crystal; symmetry; case; method; remark; result; observed
ordered Zr₀.₇₅Ti₀.₂₅O₂; Amm2; at 8 GPa; HSEsol; -; calculated band gap 4.4 eV; -
HfMoZrTiO₈; P2; -; DFT (LDA); doubtful: it includes the strain energy of another functional's geometry; formation energy -3.2 eV per atom; -
CuZn2GaS4; I-42m; -; r2SCANh; -; calculated band gap 2.5 eV; -
indium vanadate; Cmmm; -; DFT-PBE; -; formation energy -1.8 eV per atom; -
strontium carbide; C2/c; on the lattice of CaC2; DFT-r2SCAN; without LO-TO splitting; highest zone-center phonon 1965 cm⁻¹; unstrained SrC2 (I4/mmm): highest zone-centre phonon 1850 cm⁻¹ (powder)
B33 CuZr; -; +3% uniaxial strain along [001], other dimensions held; DFT-PBEsol; -; "density of states within about 0.2 eV of the Fermi level 0.990 states/eV per atom; mean Fermi velocity 2.298 10⁵ m/s; energy relative to the unstrained cell 8.664 meV/atom; uniaxial stress, positive in tension 5.666 GPa"; -
cobalt(II) bromide; P3̄m1; -; DFT (LDA); -; magnetic moment 1.0 μB per atom; -
LiSb2NbO6; P4mm; -; r2SCAN+rVV10; doubtful: it includes the strain energy of another functional's geometry; formation energy -1.8 eV per atom; -
BaCaHf₂O₆; P4mm; -; MACE-MPA-0 (machine-learned potential); -; bulk modulus 142 GPa; -
ScLuO₃; P3m1; -; WC; -; electron effective mass 0.98 electron masses; -
NbP; I41md; +1% biaxial strain in the (001) plane; PET-OMat-S (machine-learned potential); -; lowest optical phonon at the zone centre (negative if imaginary) 175.9 cm⁻¹; -
TiPt₂Se₆; P3̄m1; -; GFN1-xTB (tight binding); -; volume 19 Å³ per atom; -